First-principles data

1. HfNiGeSi (Pmn21): AM05 (remark: doubtful: it includes the strain energy of another functional's geometry) heat of formation -0.5 eV per atom
2. InGaSSe (P3m1), neutral In self-interstitial, 32-atom supercell: PBE+D3(BJ) computed max. energy gap near E_F 0.590 eV, computed gap between the highest occupied and lowest unoccupied levels 0.000 eV
3. ordered WSe1.75Te0.25 (Cm), neutral vacancy on the W sublattice (site 4 of 4), 24-atom supercell, elemental reference states: PET-OMAD-S+D3(BJ) (machine-learned potential) E_form 3.4 eV
4. BaSrRuO4 (I4mm), (100) surface, 7.8 Å film: PBEsol mean nearest-neighbour distance 2.140 Å, slab thickness d between the centres of the outermost atoms 6.342 Å, shortest interatomic distance d_min 1.895 Å
5. Na2GeO3 (Cmc21): PBEsol D_calc 3.314 g/cm3, mean nearest-neighbour distance 1.931 Å, lattice parameter a 10.88 Å, b 6.251 Å, unit-cell parameter c 4.911 Å, avg. distance from Ge to its 4 NNs 1.776 Å; vs measured: density 3.31 g/cm³ (295 K), a = 10.845, b = 6.224, c = 4.918 Å (diffraction, on the paper's own axes)
6. InAl2GaSe6 (Cm), sheet, 2 layers: PBE+D3 (remark: doubtful) valence band maximum below the vacuum level 5.8 eV
7. VHfZrNbO8 (I-4): r²SCAN volume 11 Å³/atom
8. Nb2CP (P63/mmc): rev-vdW-DF2 electronic density of states near the Fermi level (within about 0.4 eV) 0.343 states/eV per atom
9. Ba5Al9 (R-3m): PBE+D3 electronic density of states near the Fermi level (within about 0.4 eV) 0.501 states/eV per atom
10. tetragonal SiS2 (I-42d), (110) surface, 6.0 Å film: HSE06@PBE computed band-gap energy 3.3 eV
11. SnPtSe4 (Imma), substitutional In impurity at the Pt site, sublattice concentration 1/4: revTPSS (remark: doubtful: it includes the strain energy of another functional's geometry) substitutional energy 0.1 eV
12. ZrTiS2Se2 (Pm), substitutional Cl impurity at the S site (next to 1 Ti and 2 Zr), sublattice concentration 1/8: PBE+D3(BJ) electronic density of states near the Fermi level (within about 0.4 eV) 0.239 states/eV per atom
13. ordered Sc0.5Ga0.5N(010) surface (Pmmn), 9.0 Å slab: LDA electron affinity 3.1 eV
14. YGaInN3 (Cc): PBE computed band-gap energy 1.6 eV
15. HfZrTi2W8 (P3m1): PBE electronic density of states near the Fermi level (within about 0.4 eV) 0.583 states/eV per atom
16. ZrVC2(10-10) surface (R-3m), 4.5 Å slab: r²SCAN (remark: doubtful: it includes the strain energy of another functional's geometry) surface energy 3.6 J/m^2